Calculations on AgK5O2Po (P4/mmm) with LMBJ yield an effective mass of electrons of 0.65 m_0.

Calculations on ordered Hf0.5Zr0.5N (Pmma) with LDA (remark: doubtful: it includes the strain energy of another functional's geometry) yield a heat of formation of -2.1 eV atom⁻¹.

Calculations on Cd3Pt2Sr (P6/mmm) with GGA-PBEsol yield a bulk modulus K of 90 GPa.

Calculations on HfBC (P63/mmc) with r²SCAN yield a heat of formation of -0.3 eV atom⁻¹.

Calculations on NiCu2Ir2 (R-3m) (on the lattice of Ir2Cu2Pd) with HSE03 yield a density of states within about 0.2 eV of the Fermi energy of 0.539 states/eV per atom, a spin polarisation near the Fermi level of -0.81 % and a largest single-site spin moment (m_max) of 1.155 Bohr magnetons.

Calculations on ordered CdPbAs0.5PSb0.5 (C2) with r²SCAN+rVV10 yield a volume of 29 Å³/atom.

Calculations on VLi2I3F (Immm) with HSE yield a calculated band gap E_g of 2.5 eV.

Calculations on Rh2Y2Mg (Immm) (at 6 GPa) with MACE-MPA-0 (machine-learned potential) (remark: without LO-TO splitting) yield a highest optical phonon frequency at Γ of 329 cm^-1.

Experimentally, ZnBa2O3 (C2/c) has a volume of 17.36 Å³/atom (diffraction). With LDA, we obtain for ZnBa2O3 (Immm) a volume of 17 Å³/atom.

When Ca2SiO4 (P21/c) is measured, the volume is 12.32 Å³/atom (diffraction). With r²SCAN, we obtain for K2NiF4-type Ca2SiO4 a volume of 11 Å³/atom.

With HSE, we obtain for NiPtCa2Ge2 (P-4m2) a heat of formation of -0.7 eV atom⁻¹.

Calculations on Ti4NbCo3 (P4/mmm) with GGA-PBEsol yield an elastic stiffness c13 of 150.9 GPa, an elastic stiffness c33 of 136.7 GPa, an elastic stiffness c44 of 69.55 GPa, a largest single-site spin moment (m_max) of 0.812 Bohr magnetons, a Poisson's ratio (Voigt–Reuss–Hill average) of 0.388 and a polycrystalline longitudinal elastic wave velocity v_l of 5.322 km s⁻¹.

Calculations on SnAgMg6 (P4/mmm) with SevenNet-l3i5 (machine-learned potential) yield a volume of 22 Å³/atom.

Calculations on SrBaSeSO8 (P3m1) (+1% biaxial strain in the (10-10) plane, other dimensions held) with GGA-PBEsol yield a calculated minimum vertical band gap of 4.025 eV.

With r²SCAN+D3(BJ)-ATM, we obtain for LuP2O4Cl (P4/mmm) a volume of 13 Å³/atom.

Calculations on SrTiN2 (R-3m) with r²SCAN yield a heat of formation of -1.4 eV atom⁻¹.